We ran r²SCAN on Ta6GaSi in No. 187 and found that its volumetric mass density is 14.38 g/cm³, its average nearest-neighbor distance ⟨dNN⟩ is 2.834 Å, its a-axis length is 5.730 Å, its unit cell dimension c is 4.808 Å and its average Ta-site bond length (12 nearest neighbors) is 2.890 Å.
We ran GGA-PBEsol on MnFe3Ga4 in P4/mmm and found that its volumetric mass density is 8.778 g/cm³, its average nearest-neighbor distance ⟨dNN⟩ is 2.471 Å, its a-axis length is 2.860 Å, its unit cell dimension c is 11.59 Å and its average distance from the Ga site to its first coordination shell is 2.636 Å.
When Co3Cu in No. 59 is calculated with GGA-PBEsol, the volumetric mass density is 9.382 g/cm³, the average nearest-neighbor distance ⟨dNN⟩ is 2.459 Å, the a-axis length is 4.021 Å, the b-axis length is 4.941 Å, the unit cell dimension c is 4.283 Å and the average Cu-site bond length (12 nearest neighbors) is 2.470 Å.
When PtGe6Se3Te4 in No. 160 is calculated with r2SCAN+rVV10, the volumetric mass density is 6.687 g/cm³, the average nearest-neighbor distance ⟨dNN⟩ is 2.709 Å, the a-axis length is 4.024 Å, the unit cell dimension c is 73.21 Å and the average Pt-site bond length (6 nearest neighbors) is 2.783 Å.
When Zr5Ni2Au in No. 115 is calculated with r²SCAN, the volumetric mass density is 8.602 g/cm³, the average nearest-neighbor distance ⟨dNN⟩ is 2.698 Å, the a-axis length is 5.259 Å, the unit cell dimension c is 5.377 Å and the average Au-site bond length (2 nearest neighbors) is 2.688 Å.
We ran r²SCAN on Mg2Ti4CN in No. 164 and found that its volumetric mass density is 3.673 g/cm³, its average nearest-neighbor distance ⟨dNN⟩ is 2.341 Å, its a-axis length is 3.076 Å, its unit cell dimension c is 14.68 Å and its average Ti-site bond length (3 nearest neighbors) is 2.096 Å.
When Mn7Ni3 in No. 12 is calculated with GGA-PBEsol (remark: not the ground state; doubtful), the volumetric mass density is 8.822 g/cm³, the average nearest-neighbor distance ⟨dNN⟩ is 2.447 Å, the a-axis length is 12.56 Å, the b-axis length is 3.476 Å, the unit cell dimension c is 4.925 Å and the conventional unit-cell parameter β is 101.1 °.
When Cd8Te3Se5 in No. 8 is calculated with rVV10, the volumetric mass density is 5.736 g/cm³, the average nearest-neighbor distance ⟨dNN⟩ is 2.730 Å, the a-axis length is 14.40 Å, the b-axis length is 9.127 Å, the unit cell dimension c is 8.652 Å and the conventional unit-cell parameter β is 121.4 °.
When CrFe5Pd in No. 160 is calculated with GGA-PBEsol, the volumetric mass density is 9.200 g/cm³, the average nearest-neighbor distance ⟨dNN⟩ is 2.452 Å, the a-axis length is 2.519 Å, the unit cell dimension c is 43.14 Å and the average Pd-site bond length (12 nearest neighbors) is 2.587 Å.
When Li2Ba2AsBi in No. 38 is calculated with HSE, the volumetric mass density is 5.250 g/cm³, the average nearest-neighbor distance ⟨dNN⟩ is 2.969 Å, the a-axis length is 9.071 Å, the b-axis length is 9.604 Å and the unit cell dimension c is 16.63 Å.
We ran HSE06+D3 on CF4 in Cmc21 and found that its volumetric mass density is 2.114 g/cm³, its average nearest-neighbor distance ⟨dNN⟩ is 1.325 Å, its a-axis length is 7.540 Å, its b-axis length is 7.891 Å, its unit cell dimension c is 4.646 Å and its average distance from the F site to its first coordination shell is 1.326 Å.
When Mo2Fe3Ni4 in No. 12 is calculated with GGA-PBEsol, the volumetric mass density is 9.595 g/cm³, the average nearest-neighbor distance ⟨dNN⟩ is 2.478 Å, the a-axis length is 8.162 Å, the b-axis length is 3.560 Å, the unit cell dimension c is 7.580 Å and the conventional unit-cell parameter β is 111.0 °.
We ran GGA-PBEsol on Co3Ni in No. 123 and found that its volumetric mass density is 9.424 g/cm³, its average nearest-neighbor distance ⟨dNN⟩ is 2.441 Å, its a-axis length is 2.443 Å, its unit cell dimension c is 6.951 Å and its average distance from the Co site to its first coordination shell is 2.558 Å.
We ran r²SCAN on AgCuS2 in No. 14 and found that its volumetric mass density is 5.446 g/cm³, its average nearest-neighbor distance ⟨dNN⟩ is 2.303 Å, its a-axis length is 5.965 Å, its unit cell dimension c is 6.025 Å, its conventional unit-cell parameter β is 105.4 ° and its average S-site bond length (3 nearest neighbors) is 2.348 Å.
We ran GGA-PBEsol on Co2NiRuAl4 in No. 25 and found that its volumetric mass density is 6.726 g/cm³, its average nearest-neighbor distance ⟨dNN⟩ is 2.455 Å, its a-axis length is 2.949 Å, its b-axis length is 4.018 Å, its unit cell dimension c is 8.033 Å and its average Ru-site bond length (14 nearest neighbors) is 2.680 Å.
When FePt6Pd in Pmm2 is calculated with GGA-PBEsol, the volumetric mass density is 18.81 g/cm³, the average nearest-neighbor distance ⟨dNN⟩ is 2.687 Å, the a-axis length is 2.728 Å, the b-axis length is 9.159 Å, the unit cell dimension c is 4.710 Å and the average Pt-site bond length (12 nearest neighbors) is 2.764 Å.
We ran r²SCAN on NaHg2InS4 in No. 8 and found that its volumetric mass density is 5.252 g/cm³, its average nearest-neighbor distance ⟨dNN⟩ is 2.503 Å, its a-axis length is 15.33 Å, its b-axis length is 4.159 Å, its unit cell dimension c is 7.496 Å and its conventional unit-cell parameter β is 118.0 °.
We ran GGA-PBEsol on In2O3 in No. 12 and found that its volumetric mass density is 7.504 g/cm³, its average nearest-neighbor distance ⟨dNN⟩ is 2.138 Å, its a-axis length is 13.62 Å, its b-axis length is 3.316 Å, its unit cell dimension c is 8.328 Å and its conventional unit-cell parameter β is 101.6 °. In experiments on In2O3 (D5_3, Ia-3), the density is 7.179 g/cm³.
When ZnMnPd6 in No. 123 is calculated with r²SCAN, the volumetric mass density is 10.69 g/cm³, the average nearest-neighbor distance ⟨dNN⟩ is 2.745 Å, the a-axis length is 3.890 Å, the unit cell dimension c is 7.790 Å and the average Mn-site bond length (12 nearest neighbors) is 2.758 Å.
When orthorhombic Ca2Sn is calculated with r²SCAN, the volumetric mass density is 3.440 g/cm³, the average nearest-neighbor distance ⟨dNN⟩ is 3.205 Å, the a-axis length is 7.932 Å, the b-axis length is 5.072 Å, the unit cell dimension c is 9.544 Å and the average Sn-site bond length (10 nearest neighbors) is 3.480 Å. Experimentally, it has a density of 3.47 g/cm³ (single crystal, 273 K) and a = 7.975, b = 5.044 Å (experimental column, on the paper's own axes).
We ran r²SCAN on Au3AgIn3Bi2 in No. 20 and found that its volumetric mass density is 10.74 g/cm³, its average nearest-neighbor distance ⟨dNN⟩ is 2.836 Å, its a-axis length is 6.791 Å, its b-axis length is 19.73 Å and its unit cell dimension c is 6.744 Å.
When Mg4Sn2S3Se3 in No. 8 is calculated with GGA-PBEsol, the volumetric mass density is 4.369 g/cm³, the average nearest-neighbor distance ⟨dNN⟩ is 2.688 Å, the a-axis length is 20.24 Å, the b-axis length is 3.902 Å, the unit cell dimension c is 6.814 Å and the conventional unit-cell parameter β is 109.4 °.
We ran GGA-PBEsol on Ru3B2 in Imma and found that its volumetric mass density is 9.691 g/cm³, its average nearest-neighbor distance ⟨dNN⟩ is 2.108 Å, its a-axis length is 2.759 Å, its b-axis length is 5.702 Å, its unit cell dimension c is 14.15 Å and its average distance from the Ru site to its first coordination shell is 2.153 Å.
We ran GGA-PBEsol on SrPd6Bi in Cmmm and found that its volumetric mass density is 11.26 g/cm³, its average nearest-neighbor distance ⟨dNN⟩ is 2.841 Å, its a-axis length is 5.802 Å, its b-axis length is 17.49 Å, its unit cell dimension c is 8.152 Å and its average Sr-site bond length (12 nearest neighbors) is 2.927 Å.
When BaCoNi3O8 in No. 166 is calculated with GGA-PBEsol, the volumetric mass density is 4.947 g/cm³, the average nearest-neighbor distance ⟨dNN⟩ is 1.934 Å, the a-axis length is 5.620 Å, the unit cell dimension c is 18.42 Å and the average Ba-site bond length (6 nearest neighbors) is 2.667 Å.
When Li2SiS3 in No. 36 is calculated with HSE, the volumetric mass density is 1.961 g/cm³, the average nearest-neighbor distance ⟨dNN⟩ is 2.200 Å, the a-axis length is 11.61 Å, the b-axis length is 6.757 Å, the unit cell dimension c is 5.964 Å and the average Li-site bond length (4 nearest neighbors) is 2.450 Å. Measurements on Li2SiS3 (Cmc21) find a density of 1.97 g/cm³ (equilibrium orthorhombic, calculated from lattice parameters) and a = 11.664, b = 6.735, c = 5.926 Å (300 K, powder X-ray diffraction, on the paper's own axes).
We ran r²SCAN on Hf6MoCu in Pmmm and found that its volumetric mass density is 12.87 g/cm³, its average nearest-neighbor distance ⟨dNN⟩ is 2.891 Å, its a-axis length is 3.310 Å, its b-axis length is 6.440 Å, its unit cell dimension c is 7.451 Å and its average distance from the Hf site to its first coordination shell is 3.142 Å.
When Ga5In2P4Sb3 in No. 160 is calculated with r²SCAN, the volumetric mass density is 4.977 g/cm³, the average nearest-neighbor distance ⟨dNN⟩ is 2.485 Å, the a-axis length is 4.138 Å, the unit cell dimension c is 72.04 Å and the average In-site bond length (4 nearest neighbors) is 2.701 Å.
When SnZn5Se5Te in No. 156 is calculated with r²SCAN, the volumetric mass density is 5.171 g/cm³, the average nearest-neighbor distance ⟨dNN⟩ is 2.494 Å, the a-axis length is 4.056 Å and the average Zn-site bond length (6 nearest neighbors) is 2.933 Å.
We ran GGA-PBEsol on Ba2UCrO6 in Fm-3m and found that its volumetric mass density is 7.844 g/cm³, its average nearest-neighbor distance ⟨dNN⟩ is 2.184 Å, its a-axis length is 8.240 Å and its average Cr-site bond length (4 nearest neighbors) is 1.982 Å. In the lab, it shows a = 8.297 Å (cubic ordered perovskite).
We ran r²SCAN on TiWNi2Al4 in No. 25 and found that its volumetric mass density is 6.865 g/cm³, its average nearest-neighbor distance ⟨dNN⟩ is 2.538 Å, its a-axis length is 2.783 Å, its b-axis length is 4.366 Å, its unit cell dimension c is 9.097 Å and its average W-site bond length (12 nearest neighbors) is 2.766 Å.
We ran r²SCAN on KTlZn2As2 in P-3m1 and found that its volumetric mass density is 5.609 g/cm³, its average nearest-neighbor distance ⟨dNN⟩ is 2.774 Å, its a-axis length is 4.193 Å, its unit cell dimension c is 10.19 Å and its average As-site bond length (3 nearest neighbors) is 2.423 Å.